Benchmark for K3Ta3O6(BO3)2 (P-62m)

Volume: calculated: r2SCAN 13.1 Å³/atom; PBE 13.45 Å³/atom; r2SCAN+rVV10 13.01 Å³/atom; HSE06 13.08 Å³/atom; SevenNet-l3i5+D3(BJ) (machine-learned potential) 13.31 Å³/atom; MACE-MPA-0 (machine-learned potential) 13.5 Å³/atom; r2SCANh 13.01 Å³/atom; PBEsol 13.11 Å³/atom | expt.: 13.02 Å³/atom (diffraction)
Band gap: calculated: PBE 2.73 eV; r2SCAN 3.25 eV; DD-r2SCANH with spin-orbit coupling 5.36 eV; r2SCANh 4.09 eV; HSEsol 4.08 eV; DD-RSH-CAM with spin-orbit coupling 5.73 eV; r2SCAN+rVV10 3.26 eV; PBEsol 2.68 eV; LDA 2.68 eV; B3LYP 4.50 eV; mBJ 4.11 eV; HSE06 4.23 eV; TASK 3.85 eV | expt.: 4.2 eV (powder); 4.0 eV (powder, polymerisable complex gel synthesis); 4.1 eV (powder, solid-state synthesis, later study)
Lattice constant a: calculated: PBEsol 8.806 Å; r2SCAN 8.814 Å | expt.: 8.782 Å (single crystal, 298 K, X-ray diffraction); 8.782 Å (diffraction)